First-principles data

When wurtzite ZnTe is calculated with HSE06@PBE, the calculated band gap is 2.2 eV. Experiment gives ZnTe (P63mc) a band gap of 2.3 eV (nanostructure, micro-photoluminescence of single nanowires at room temperature).
When ZrPtS2Se2 (space group C2/m) (+0.5% biaxial strain in the (100) plane) is calculated with PBE+D3(BJ), the mean atomic volume is 21 Å³ per atom.
When an atomically thin sheet of SnTiS4 (under an in-plane biaxial strain of -2.4%) is calculated with DFT-r2SCAN (remark: doubtful: the gap is so narrow that the bands may be crossed or inverted), the calculated band gap is 0.1 eV.
We ran DFT-HSE06 on CdSnS2 (space group P-6m2, #187) (lattice parameters set to SnHgS2 values) and found that its calculated direct gap E_g,dir is 1.155 eV.